Simulation summary

* Al2InGa3P6 in Cm: PET-MAD-S 1.6 (machine-learned potential) K_0 75 GPa
* Hf2N2Ti in P2/m: PET-MAD-S 1.6 (machine-learned potential) K_0 185 GPa
* Li in Im-3m: LDA K_0 15 GPa [experimental value: bulk modulus = 13.3 GPa (single crystal, from single-crystal elastic constants)]
* Ag2CuAl in P3m1: PET-OMat-S (machine-learned potential) K_0 98 GPa
* Al5CoNi4 in P4/m: MACE-MPA-0 (machine-learned potential) K_0 174 GPa
* CuInSTe in R3m: PET-OMAD-S (machine-learned potential) K_0 56 GPa
* ordered In0.25Ga0.75Sb in P-43m: PBEsol K_0 50 GPa
* AgLi3 in Fm-3m: PBE K_0 32 GPa
* Cd2SeTe2Zn in Imm2: Stillinger-Weber (force field) K_0 51 GPa
* InGaAl2As2Sb2 in Fmm2: PBE+D3(BJ) K_0 57 GPa
* InLa2O6Sc in P21/c: MACE-MPA-0+D3(BJ) (machine-learned potential) K_0 157 GPa
* Pt in Fm-3m: PBE K_0 260 GPa [experimental value: bulk modulus = 274.1 GPa (single crystal, 300 K, inelastic X-ray scattering)]
* CoMnScV in P4mm: MACE-MPA-0 (machine-learned potential) K_0 132 GPa
* AlGaInSb3 in P3m1: PET-OMAD-S+D3(BJ) (machine-learned potential) K_0 52 GPa
* CoFe4Ni3 in Cmmm: EAM (force field) K_0 140 GPa
* Ga2In2P3Sb in Cmm2: PBE K_0 57 GPa
* BrINbO in C2: MACE-MPA-0+D3(BJ) (machine-learned potential) K_0 20 GPa
* CoNiSe4 in P2/m: PET-OMat-S (machine-learned potential) K_0 95 GPa
* rubidium cadmium fluoride (RbCdF3) in Pm-3m: RPBE K_0 47 GPa [experimental value: bulk modulus = 61.4 GPa (perovskite (cubic), 298 K, adiabatic, ultrasonic pulse)]
* cubic diamond (carbon): rSCAN K_0 455 GPa [experimental value: bulk modulus = 442 GPa (cubic, 298 K)]
* MoN3W2 in P-62m: PET-MAD-S 1.6 (machine-learned potential) K_0 325 GPa
* AsBi4BrTe4 in C2/m: PET-OMat-S+D3(BJ) (machine-learned potential) K_0 41 GPa
* Bi2Cl8Hg3S2 in C2/m: r²SCAN+D3(BJ) K_0 31 GPa
* CdHgZn2Se4 in Pm: PBEsol K_0 56 GPa
* SiGe7 in P-43m: GFN1-xTB (tight binding) K_0 69 GPa
* ScInGa2O6 in R3: SevenNet-0 (machine-learned potential) K_0 161 GPa
* ordered Ge1.5Sn1.5N4 in Pm: PET-MAD-S 1.6 (machine-learned potential) K_0 138 GPa
* BiNaO6Zr2 in C2/m: MACE-MPA-0 (machine-learned potential) K_0 55 GPa
* GeO12Si3Zr2 in P2: PBEsol K_0 43 GPa
* TaNb in Pm-3m: r2SCAN K_0 190 GPa
* Cr2Cs3F12V in Amm2: PET-OMat-S (machine-learned potential) K_0 28 GPa
* GeO8SiSnTi in P1: PBEsol K_0 11 GPa